crystal  space group  system  theory  remark  result  observed
trigonal BaIrSiO6  No. 149  -2% uniaxial strain parallel to [11-20]  DFT-r2SCAN  without LO-TO splitting  highest zone-center phonon 754 cm⁻¹  -
CuAu-ordered copper indium sulfide  -  -  DFT-r2SCAN  -  hole mass (harmonic mean over directions) 0.223 m_e; energy relative to the I-42d structure 1.08 meV/atom  CuInS2 (roquesite, I-42d): hole mass 1.3 m_e (Hall effect)
trigonal Mg3HgO4  No. 156  -  WC  -  calculated band gap 0.3 eV  -
CdMgSSe  P3m1  -  PET-OMat-S (machine-learned potential)  -  formation energy -1.0 eV per atom  -
ZnHfN2  R-3m  -  DFT-r2SCAN  doubtful  electron effective mass 0.51 electron masses  -
orthorhombic CoAuIn  No. 74  -  DFT-r2SCAN  -  formation energy 0.1 eV per atom  -
monoclinic SrZrSi2O7  No. 5  (001) in-plane biaxial strain of -1%  PET-OMAD-S (machine-learned potential)  -  energy relative to the unstrained cell 1.552 meV/atom; mean in-plane stress, positive in tension -1.930 GPa  -
Ba2Nb2O7  C2/m  at 8 GPa  r2SCANh  -  calculated band gap 4.5 eV  -
MnP-type tungsten phosphide  -  (010) in-plane biaxial strain of -2%  PET-OMat-S (machine-learned potential)  -  volume 14 Å³ per atom  unstrained WP (Pnma): volume 14.39 Å³/atom (diffraction)
tetragonal TiNbAu  No. 129  -  DFT-PBEsol  -  volume 17 Å³ per atom  -
NaGaGe  P63/mmc  -  DFT-HSE06  -  formation energy -0.2 eV per atom  -
trigonal Bi2STeCl2  No. 156  uniaxially strained by +2% along [0001], zero transverse strain  HSE06+D3  -  calculated band gap 1.6 eV  -
ferroselite (iron diselenide)  -  at 4 GPa  DFT-PBEsol  -  volume 15 Å³ per atom  FeSe2 (Pnnm) at ambient pressure: volume 16.61 Å³/atom (diffraction)
orthorhombic Zr4SnGe  No. 74  -  WC  -  density of states within about 0.4 eV of the Fermi level 0.788 states/eV per atom  -
orthorhombic lead metastannate  No. 63  -  DFT-HSE06  without LO-TO splitting  highest zone-center phonon 642 cm⁻¹  -
orthorhombic YPb2  No. 63  (100) in-plane biaxial strain of +1.5%  HSEsol+SOC  -  volume 28 Å³ per atom  unstrained YPb2 (Cmcm): volume 27.77 Å³/atom (diffraction)
PbMg5Se6  C2/m  -  DFT-HSE06  -  formation energy -1.2 eV per atom  -
BTaO4  F-43m  -  AM05  -  calculated band gap 5.1 eV  -
tetragonal BaCuAlSi2  No. 119  uniaxially strained by +1.6% along [001], zero transverse strain  SevenNet-l3i5 (machine-learned potential)  -  lowest optical phonon at the zone centre (negative if imaginary) 56.09 cm⁻¹  -
rhombohedral NaLi2BiI6  No. 146  -  DFT-PBEsol  -  static dielectric constant 12  -
orthorhombic MgZn2Al3  No. 65  same cell size and shape as MgZn2Ga3  DFT-PBEsol  -  lowest optical phonon at the zone centre (negative if imaginary) 92.32 cm⁻¹  -
monoclinic Al2Cu2S2TeSe  No. 8  -  DFT-r2SCAN  doubtful  hole mass (harmonic mean over directions) 0.376 m_e  -
CsKPdC2  P3m1  -  DFT (LDA)  -  elastic constant C13 15.63 GPa; elastic constant C33 267.1 GPa; elastic constant C44 4.44 GPa; Poisson's ratio (Hill average) 0.341  -
trigonal In4NP2As  No. 156  -  DFT-PBEsol  -  bulk modulus 70 GPa  -
tetragonal Mg2HfZr7Zn2  No. 107  -  HSEsol  -  calculated band gap 0.0 eV  -
monoclinic Pb2Cd2S3Te  No. 8  -  MN15-L  doubtful  hole mass (harmonic mean over directions) 0.482 m_e  -
orthorhombic AgAl7  No. 65  -  DFT-PBEsol  -  bulk modulus 87 GPa  -
tetragonal tungstic oxide  No. 129  [001]–[110] shear strain: +4.5%  DFT-HSE06  -  mean distance to the nearest neighbour 1.807 Å; longest distance from O to its first shell of neighbours 1.890 Å  -
trigonal TiSb2Rh9  No. 164  -  PET-OMAD-S (machine-learned potential)  without LO-TO splitting  highest zone-center phonon 232 cm⁻¹  -
K4Be4AsP3  Imm2  -  PET-MAD-S 1.6 (machine-learned potential)  -  bulk modulus 48 GPa  -
CrB-type yttrium monosilicide  -  uniaxially strained by +1.6% along [100], zero transverse strain  DFT-HSE06  -  calculated band gap 0.0 eV  unstrained YSi (Cmcm): band gap 0 eV (metallic, no gap)
cadmoselite (cadmium selenide)  -  (10-10) in-plane biaxial strain of -0.5%  DFT-HSE06  -  calculated smallest direct gap 1.581 eV  unstrained CdSe (wurtzite, P63mc): band gap 1.73 eV